Calculations on zincblende BeS with optB86b-vdW yield an energy of formation of -1.2 eV/atom. When it is measured, the formation enthalpy is -238 kJ/mol (298 K).

With optB86b-vdW, we obtain for Cl₄Cs₂Cu in Pnma, No. 62 a bulk modulus of 16 GPa. When it is measured, the bulk modulus is 15 GPa.

With r2SCAN+rVV10, we obtain for antifluorite Na₂S a bulk modulus of 32 GPa. Measurements on it find a bulk modulus of 49.4 GPa (antifluorite).

Calculations on α-Bi₂Mo₃O₁₂ with rVV10 (remark: it relaxed far from the starting structure) yield a volume of 15 Å³/atom. In the lab, it shows a volume of 14.13 Å³/atom (296 K, diffraction).